Calculated properties

Task: estimate the DFT (r2SCAN) result for monoclinic Nb2W2As3P5 (Cm) (+1% uniaxial strain along [010]).
Answer: distance from tungsten to the furthest atom in its first coordination sphere 2.956 Å and mean transverse normal strain -0.213 %

As measured, GaN (P63mc) has a volume of 11.52 Å³/atom (diffraction).
Task: estimate the DFT-PBEsol result for alpha-GaN.
Answer: cell volume per atom 11 Å3/atom

Task: estimate the DFT-PBEsol result for tetragonal HfZr2O6 (I4/mmm).
Answer: computed energy band gap 3.3 eV

Task: estimate the DFT-PBEsol result for orthorhombic InAuO (Cmme).
Answer: cell volume per atom 20 Å3/atom

Q: What does PET-OMat-S (machine-learned potential) give for Be3MnAu3Hg (R3) (+3% biaxial strain in the (0001) plane)?
A: The elastic strain energy is 12.54 meV/atom and the average of the two in-plane principal stresses (tension taken as positive) is 4.325 GPa.

In experiments on GaP (F-43m), the volume is 20.24 Å³/atom (diffraction).
Q: What does GFN1-xTB (tight binding) give for zinc-blende GaP?
A: The cell volume per atom is 23 Å3/atom.

Q: What does SevenNet-l3i5 (machine-learned potential) give for rhombohedral BAl3AsSb3 (R3m)?
A: The lowest zone-centre optic mode frequency (negative when imaginary) is 44.25 cm^-1.

Q: What does rigid-ion Morse (force field) give for tetragonal Sr3Ti2SnO9 (P4/mmm)?
A: The B0 is 163 GPa.